DFT results

* Re3HSe4 (#2): DFT-r2SCAN high-frequency dielectric constant ε∞ (r2SCAN) 9.47
* barium zirconium selenide (BaZrSe3) (#62): DFT-r2SCAN high-frequency dielectric constant ε∞ (r2SCAN) 8.11
* AuPS4 (P-1): DFT-r2SCAN high-frequency dielectric constant ε∞ (r2SCAN) 5.84
* TlKBr4 (#62): DFT-r2SCAN high-frequency dielectric constant ε∞ (r2SCAN) 3.27
* aluminium phosphate (AlPO4) (#62): DFT-r2SCAN high-frequency dielectric constant ε∞ (r2SCAN) 2.80 [experimental value: AlPO4 (P3221): electronic permittivity 2.32 (in the basal plane, optical value quoted from Weber's handbook)]
* BeSiO3 (R-3c): DFT-r2SCAN high-frequency dielectric constant ε∞ (r2SCAN) 3.30
* orthorhombic Bi5O7I: DFT-r2SCAN high-frequency dielectric constant ε∞ (r2SCAN) 5.41
* Mg3MoN4 (P-6m2): DFT-r2SCAN high-frequency dielectric constant ε∞ (r2SCAN) 9.86
* Li4Si3B4F28 (#217): DFT-r2SCAN high-frequency dielectric constant ε∞ (r2SCAN) 1.66
* WS2 (P-62c): DFT-r2SCAN high-frequency dielectric constant ε∞ (r2SCAN) 10.01 [experimental value: WS2 (3R, R3m): electronic permittivity 6.8 (along c, from reflectance at 0.83 um, at liquid-nitrogen temperature)]
* KSbS2 (#15): DFT-r2SCAN high-frequency dielectric constant ε∞ (r2SCAN) 5.32
* MgBO2F (Pbca): DFT-r2SCAN high-frequency dielectric constant ε∞ (r2SCAN) 2.52
* potassium cyanide (KCN) (#186): DFT-r2SCAN high-frequency dielectric constant ε∞ (r2SCAN) 1.71
* Ta3K2Br9 (#12): DFT-r2SCAN high-frequency dielectric constant ε∞ (r2SCAN) 3.95
* larnite (C2S): DFT-r2SCAN high-frequency dielectric constant ε∞ (r2SCAN) 3.10
* InAgF4 (#166): DFT-r2SCAN high-frequency dielectric constant ε∞ (r2SCAN) 2.76
* barium chloride (BaCl2) (#136): DFT-r2SCAN high-frequency dielectric constant ε∞ (r2SCAN) 2.46
* LiInI4 (P21/c): DFT-r2SCAN high-frequency dielectric constant ε∞ (r2SCAN) 4.08
* ordered Hg0.5Zn0.5F2 (#36): DFT-r2SCAN high-frequency dielectric constant ε∞ (r2SCAN) 2.95
* ordered Ga0.5Al0.5Te0.5S0.5 (#186): DFT-r2SCAN high-frequency dielectric constant ε∞ (r2SCAN) 6.93
* Mg3SbN (#221): DFT-r2SCAN high-frequency dielectric constant ε∞ (r2SCAN) 10.41
* ZnBe3P2N6 (P1): DFT-r2SCAN high-frequency dielectric constant ε∞ (r2SCAN) 4.55
* magnesium sulphide (MgS) (#215): DFT-r2SCAN high-frequency dielectric constant ε∞ (r2SCAN) 3.31 [experimental value: MgS (rock salt, Fm-3m): electronic permittivity 5.1]